First-principles data

Ga₃Nb (space group I4/mmm), uniaxial strain ε = +1.6% along [001]; DFT (r2SCAN) (remark: doubtful); intraband plasma frequency ω_p (isotropic average) 2.186 eV; c-axis unscreened plasma energy 2.369 eV
In₂Pt₂AgCd (space group P4̄m2); DFT-PBEsol; E_form -0.25 eV atom⁻¹
TaP (space group I41md), -0.8% uniaxial strain along [110]; DFT-PBEsol; strain-induced change in total energy 1.358 meV/atom; σ_uniaxial (tensile > 0) -3.432 GPa
AgCNS (space group Pnnm); DFT (r2SCAN) (remark: without LO-TO splitting); ω_max(Γ) 2204 1/cm [expt.: AgCNS (C2/c): highest zone-centre phonon = 2150 cm⁻¹ (powder, Raman)]